First-principles data

SnSi2Ge3 (I-4m2), (100) surface, 8.1 Å film, hydrogen-capped
functional: PBE0@PBE
calculated minimum vertical band gap: 2.158 eV

wurtzite ZnSe (P63mc)
functional: PBE+D3(BJ)
calculated minimum vertical band gap: 1.407 eV
experiment: band gap = 2.83 eV (wurtzite, 300 K, direct)

orthorhombic germanium monoselenide, atomically thin sheet, thickness of 4 layers
functional: PBE0@PBE
calculated minimum vertical band gap: 2.018 eV
experiment: GeSe (Pnma): smallest direct gap = 1.52 eV (nanostructure, 4 layers, diffuse reflectance)

SnSiC2 (P3m1)
functional: PBE0@PBE
calculated minimum vertical band gap: 3.488 eV

indium monotelluride (C2/m), (010) face, 8.9 Å thick layer
functional: DFT-HSE06
calculated minimum vertical band gap: 1.202 eV
experiment: bulk InTe (I4/mcm): band gap = 0.22 eV (polycrystal, optical absorption)

ilmenite zinc metastannate, (0001) face, 9.4 Å thick layer
functional: PBEsol+D3(BJ)
calculated minimum vertical band gap: 2.234 eV
experiment: bulk ZnSnO3 (R-3): band gap = 3.7 eV (powder, optical absorption)

wurtzite-derived zinc silicon nitride, (010) face, 12.6 Å thick layer
functional: HSE06@PBE
calculated minimum vertical band gap: 4.090 eV

LiAgCl2 (R3m), (11-20) face, 8.0 Å thick layer
functional: DFT-r2SCAN
calculated minimum vertical band gap: 3.328 eV

GeSiO4 (Cmmm), (100) surface, 15.3 Å film
functional: DFT-PBEsol
calculated minimum vertical band gap: 2.902 eV

GaAl4P2Sb3 (R3m)
functional: PBE+D3
calculated minimum vertical band gap: 0.325 eV

rhombohedral molybdenum disulphide, atomically thin sheet, thickness of 2 layers
functional: non-SCC DFTB+LJ (tight binding)
calculated minimum vertical band gap: 1.972 eV

indium(III) antimonide, (110)-oriented film, thickness of about 9 Å, with substitution of the outermost Sb by As
functional: HSE06@PBE
calculated minimum vertical band gap: 0.943 eV

WSSe (P-3m1), atomically thin sheet, thickness of 4 layers
functional: DFT (LDA)
calculated minimum vertical band gap: 1.655 eV
experiment: WSSe (alloy, P63/mmc): optical gap = 1.77 eV (1 layer, micro-photoluminescence peak)

epsilon-indium monoselenide
functional: HSE06@PBE
calculated minimum vertical band gap: 0.892 eV
experiment: band gap = 1.31 eV (4 K, near-band-edge photoluminescence peak)

TlGaAlP3 (Imm2), (010) face, 8.0 Å thick layer
functional: DFT-PBE
calculated minimum vertical band gap: 1.131 eV

SrCaF4 (P4/mmm)
functional: PBE0@PBE
calculated minimum vertical band gap: 9.984 eV